Computed values

crystal	symmetry	case	method	remark	result	lab value
Ag8 Au1 La10 Zn1	#139	-	HSE06	-	theoretical E_g 0.0 eV	-
Al3 Ni1 Zr2	#166	-	HSE06	-	theoretical E_g 0.0 eV	-
Cd4 S3 Se2 Sn1	#160	-	PBEsol	-	harmonic average of the effective mass of holes over crystal directions 0.370 m_0	-
Co2 Cr1 Sn1	#225	-	PBEsol	-	calculated density 9.318 g/cm^3; nearest-neighbor distance averaged over all atoms 2.556 angstrom; lattice parameter along the a axis 5.903 angstrom; average distance from the Co site to its 8 nearest neighbors 2.556 angstrom	-
C1 S14	#166	at 6 GPa	mBEEF	doubtful	average electron effective mass 1.85 m_0	-
Co5 Mo2 Rh1	#38	+3% biaxial strain in the (010) plane	optB86b-vdW	-	magnetic moment 0.2 μ_B/atom	-
Co5 Si3 U1	#123	+2.25% biaxial strain in the (001) plane, other dimensions held	PBEsol+SOC	doubtful: a control may not isolate what it is meant to, or may not be quite as described	magnetic moment 0.6 μ_B/atom	-
As1 N12 Sb3	#160	-	r2SCAN+rVV10	-	calculated density 3.987 g/cm^3; nearest-neighbor distance averaged over all atoms 1.762 angstrom; lattice parameter along the a axis 6.226 angstrom; c-axis length 22.64 angstrom; average distance from the N site to its 3 nearest neighbors 1.872 angstrom	-
Al1 As3 Ga2	#21	-	r2SCAN	-	average volume per atom 23 Å³/atom	-
C1 Se2	#136	at 4 GPa	HLE17	-	average electron effective mass 0.92 m_0	-
Ti3Co5	Cmmm	-	LDA	-	magnetic moment 0.0 μ_B/atom	-
Ti5Ta	P-62m	-	PET-OMAD-S (machine-learned potential)	-	average volume per atom 17 Å³/atom	-
hexagonal ZnSe	-	+3% uniaxial strain along [11-20]	PBEsol	-	average electron effective mass 0.09 m_0	unstrained ZnSe (F-43m): electron mass = 0.13 m_e
CrTa4NbGe6	P2/m	-	HSE06	-	magnetic moment 0.2 μ_B/atom	-
Cd2ZnHgTe4	Pmm2	-	PBEsol	-	formation energy from the elements -0.3 eV/atom	-
WRuCoAl9	R3	-	PBEsol	-	magnetic moment 0.1 μ_B/atom	-
ordered Ta0.3Nb0.7	#12	-	HSE06	-	formation energy from the elements 0.0 eV/atom	-
Ba2 Ga1 Sb2	#36	-	PET-MAD-S 1.6 (machine-learned potential)	-	G_VRH 11.81 GPa; VRH Young's modulus 31.38 GPa; ν_VRH 0.329; polycrystalline longitudinal sound velocity 2.989 km s⁻¹; transverse elastic wave velocity in the polycrystal 1.510 km s⁻¹; Debye characteristic temperature from elastic data 150.3 K	-
Ni6 Sc1 Zn1	#187	-	SevenNet-l3i5 (machine-learned potential)	-	lowest zone-centre optic mode frequency (negative when imaginary) 100.5 1/cm	-
C1 Mg1 Ti2	#166	+3.6% shear strain between [11-20] and [0001]	v2-sregTM	-	theoretical E_g 0.0 eV	-
Co1 Mn3 Ni7 Pt1	#25	-	HSE06	-	N(E) within ~0.4 eV of E_F 0.363 states/eV per atom; spin polarisation near the Fermi level -37.49 %; maximum spin magnetic moment on a single atom 4.027 μB	-
B1 N1	#187	+3% uniaxial strain along [1-100]	r2SCAN+rVV10	doubtful	harmonic average of the effective mass of holes over crystal directions 1.283 m_0	-
AuMg5Ga4	R-3m	-	PBEsol	-	lowest zone-centre optic mode frequency (negative when imaginary) 31.87 1/cm	-
Ta2FeCu	P4/mmm	-	r2SCAN-L	-	average volume per atom 15 Å³/atom	-
Cd6 S5 Te1	#157	-	HSE06	-	theoretical smallest direct gap 1.984 eV; harmonic average of the effective mass of holes over crystal directions 0.412 m_0	-
Ag2 Ba1 Mg1 O8 Ta2	#147	-	PBEsol	without LO-TO splitting	top zone-centre optical mode 851 1/cm	-
LaAlTeSe	Pm	-	HSE06	-	theoretical smallest direct gap 1.230 eV	-
C3HClTe3	#14	at 2 GPa	r2SCAN+rVV10+SOC	-	theoretical E_g 0.9 eV	-
Cr1 Hf5 Mn6	#71	-	PBEsol	doubtful	average volume per atom 15 Å³/atom	-
Au2 In3 Pt1	#123	on the lattice of Mg3PtAu2	PET-OMAD-S (machine-learned potential)	-	C11 210.0 GPa; C12 216.3 GPa; C13 214.8 GPa; C33 212.7 GPa; C44 29.01 GPa	-
Ti2TaNbRu2Al10	I4/mmm	-	LDA	-	N(E) within ~0.4 eV of E_F 0.654 states/eV per atom	-
Al2 Ir3 Mn1	#164	at 10 GPa	vdW-DF-C09	-	theoretical E_g 0.0 eV	-